rhombohedral Mn2Fe3Co3 (space group R-3m, No. 166); GGA-PBEsol; energy of formation 0.05 eV/atom
cubic KBiF6 (space group Ia-3, No. 206), v_Bi^{×}, 32 atoms/cell; PBE+D3(BJ); net spin moment of the cell 5 μB; largest spin moment on one atom 0.754 μB
beta-Ga2Se3 (010) surface, 6.0 Å thick film; GGA-PBE; mean distance to the nearest neighbour 2.387 Å; distance between the film's outermost nuclei 4.127 Å; shortest distance between two atoms 2.354 Å
SnGe3Te4 (space group Cm), neutral Ge interstitial, 24-atom cell, from the pure elements; GGA-PBE; defect formation energy 2.07 eV
monoclinic TiNb5CrWC4 (space group Pm, No. 6); PET-OMat-S (machine-learned potential); shear modulus (Hill average) 102.8 GPa; Young's modulus (Hill average) 267.9 GPa; highest zone-centre vibration of the computed cell 668.4 cm⁻¹; energy of mixing from TiNb5W2C4 and TiNb5Cr2C4 in the Pm structure 6.786 meV/atom
Pb2STe (space group R-3m), (11-20) surface, 8.7 Å film; r2SCAN meta-GGA (remark: doubtful: it includes the strain energy of another functional's geometry); surface energy 0.29 J/m2
omega-Ti (10-10) surface, 14.5 Å thick film; GGA-PBE; density of states within about 0.2 eV of the Fermi level 1.216 states/eV per atom
orthorhombic WZrSi2 (010) surface (space group Pmc21, No. 26), 10.0 Å thick film; optB88-vdW (remark: doubtful: it includes the strain energy of another functional's geometry); surface energy 1.92 J/m2
tetragonal YTiGe (100) surface (space group P4/nmm, No. 129), 8.0 Å thick film; DFT-LDA; density of states within about 0.2 eV of the Fermi level 1.292 states/eV per atom
α-Zr (space group P63/mmc), (0001) surface, 15.4 Å film; DFT-LDA; work function 4.61 eV; vs observed: Zr (P63/mmc): work function = 4.05 eV (thermionic)
monoclinic HfTiO4 (space group P2/c, No. 13); GGA-PBEsol; energy of formation -3.31 eV/atom; vs observed: HfTiO4 (orthorhombic alpha-PbO2 type, disordered, Pbcn): formation enthalpy = -2034 kJ/mol (powder, 298 K, oxide-melt solution calorimetry with tabulated oxide enthalpies)
beta-Sn3N4 (space group P63/m, No. 176), C_N (site 1 of 2), x_C = 6.25%; GGA-PBEsol; lattice constant a 8.898 Å; lattice constant c 3.427 Å; mean distance from the doped site to its 3 nearest neighbours 2.101 Å; change in volume per atom 1.287 %
Hf5C2N3 (space group C2/m), S substituting for N (site 1 of 2), 1 in 9; r2SCAN meta-GGA; density of states within about 0.4 eV of the Fermi level 0.227 states/eV per atom
CsCl-type FeCo; PET-OMat-S (machine-learned potential); volume 11.5 Å³/atom; vs observed: volume = 11.66 Å³/atom (diffraction)
GeSi3C3Sn (space group P3m1); DFT-LDA; density of states within about 0.4 eV of the Fermi level 0.128 states/eV per atom
trigonal Co2Al (11-20) surface (space group P-3m1, No. 164), 4.0 Å thick film; r2SCAN meta-GGA; net moment 1.09 μB/atom
monoclinic InGa3As2Sb2 (space group Pm, No. 6); PET-OMAD-S (machine-learned potential); energy of formation -0.17 eV/atom
orthorhombic Tl2Ga2TeSe3 (space group Fmm2, No. 42); GGA-PBEsol; highest zone-centre vibration of the computed cell 258.7 cm⁻¹; energy of mixing from TlGaTe2 and TlGaSe2 in the I4/mcm structure 9.895 meV/atom
tetragonal SnSiGe2 (space group P-4m2, No. 115), Sn_i^{×}, 32 atoms/cell; PBEsol0; calculated gap between filled and empty levels 0.176 eV
trigonal GeSi2 (11-20) surface (space group P3m1, No. 156), 5.9 Å slab, dangling bonds saturated with H; HSEsol; electron affinity 3.12 eV
monoclinic TaNbCl8 (space group C2, No. 5); PBE+D3(BJ); density 3.836 g/cm³; mean distance to the nearest neighbour 2.371 Å; lattice constant a 11.70 Å; lattice constant b 6.780 Å; lattice constant c 8.163 Å; β of the conventional cell 131.8 °
rhombohedral PbBr2 (space group R-3m, No. 166), ultrathin sheet, 3-layer; rVV10; mean distance to the nearest neighbour 3.083 Å; height between the outermost atoms 15.92 Å; mean spacing of the layers 6.252 Å
Ga4As3P (space group P-43m), neutral As vacancy, 32-atom cell; GGA-PBEsol (remark: doubtful); net spin moment of the cell 0.117 μB; largest spin moment on one atom 0.008 μB
2H-WTe2 (space group P63/mmc), sheet, 3 layers; HSE06@PBE; calculated band gap 1.32 eV; vs observed: WTe2 (1T' monolayer, Pmn21): band gap = 0.06 eV (monolayer, film, ARPES)